Simulation summary

C15 LaNi2 (space group Fd-3m) was studied in r²SCAN, where its average volume per atom equals 16.3 Å³/atom. Experimentally, LaNi2 (Fd-3m) has a volume of 15.86 Å³/atom (diffraction). Within HSE06, zincblende gallium arsenide is found to have an average volume per atom of 22.9 Å³/atom. In the lab, it shows a volume of 22.59 Å³/atom (diffraction). Within r²SCAN, ZrGe2O6 (space group #60) is found to have an average volume per atom of 10.0 Å³/atom. Within r²SCAN, ScTiO (space group #156) (ISPIN = 1) is found to have an average volume per atom of 13.7 Å³/atom. Ru36O (space group #156) (ISPIN = 1) was studied in r²SCAN, where its average volume per atom equals 13.4 Å³/atom. Nd3CuGe3 (space group C2/m) was studied in r²SCAN, where its average volume per atom equals 23.0 Å³/atom. Within r²SCAN+rVV10, HfPS (space group #71) is found to have an average volume per atom of 17.5 Å³/atom. Sb3Te2Se2 (space group #12) was studied in r²SCAN+rVV10, where its average volume per atom equals 30.5 Å³/atom. Within r²SCAN, PdBi (space group #194) is found to have an average volume per atom of 22.6 Å³/atom. Measurements on it find a volume of 22.04 Å³/atom (diffraction). Within r²SCAN, SmNb2N4 (space group #63) is found to have an average volume per atom of 12.0 Å³/atom. Within r²SCAN+D4, PrIrBr (space group #164) is found to have an average volume per atom of 28.7 Å³/atom. Within r²SCANh, BiGa31O48 (space group #1) is found to have an average volume per atom of 9.5 Å³/atom. Cs5P2I (space group #140) was studied in r²SCAN+rVV10, where its average volume per atom equals 43.9 Å³/atom. NaAgSb2 (space group #11) was studied in r²SCAN+rVV10, where its average volume per atom equals 26.1 Å³/atom. LaPd2Au4 (space group #139) was studied in r²SCAN, where its average volume per atom equals 19.2 Å³/atom. antimony nitride (space group #156) was studied in r²SCAN+rVV10, where its average volume per atom equals 18.4 Å³/atom.